Calculated properties

compound	space group	case	lab value	functional	remark	result
In$_2$GaAlAs$_4$	#156	-	-	PET-OMat-S (machine-learned potential)	-	average κ$_L$ at 300 K 13.60 W/(m·K); basal-plane (⊥ c) lattice thermal conductivity at T = 300 K 15.62 W/(m·K); c-axis κ$_{lat}$ at 300 K 9.550 W/(m·K); isotopically pure lattice thermal conductivity κ$_{pure}$ at 300 K, averaged over x, y and z 13.66 W/(m·K)
Mg2Zn3S4Te	R3m	-1.5% biaxial strain in the (0001) plane	-	DFT-PBEsol	-	energy relative to the unstrained structure 3.743 meV atom⁻¹; ⟨σ$_∥$⟩ (tension positive) -1.825 GPa
aluminum antimonide (AlSb)	#136	-	AlSb (F-43m): volume 28.86 Å³/atom (diffraction)	TM	-	volume 30.5 Å³/atom
Ca2PdPtGe6	Amm2	-	-	PET-OMat-S (machine-learned potential)	-	volume 20.4 Å³/atom
MnPd$_5$	#65	-	-	MACE-MPA-0 (machine-learned potential)	-	K$_0$ 142 GPa
In$_2$Al$_2$As$_3$N	#38	-	-	DFT (LDA)	-	mean density of states in a window of roughly ±0.2 eV centred on E$_F$ 0.128 states/eV per atom
Ga4Te3Se3	P1	at 6 GPa	-	DFT-PBEsol	doubtful	static relative permittivity 15.6
AuInSn$_2$	#123	-	-	vdW-DF2	-	volume 29.9 Å³/atom
HfZr$_2$Co$_3$Zn$_3$In$_3$	#44	-	-	DFT (r2SCAN)	-	volume 16.0 Å³/atom
Al$_2$GaPO$_7$	#8	-	-	DFT (r2SCAN)	-	average distance from Al to its 5 nearest neighbors 1.864 angstrom; average distance from Ga to its 5 nearest neighbors 1.926 angstrom
CsNa$_2$P	#166	on the lattice of CsNa2As	-	DFT (LDA)	-	calculated minimum direct energy gap 0.300 eV
InAlAsP	P-4m2	-	-	DFT-PBEsol	-	formation energy -0.33 eV/atom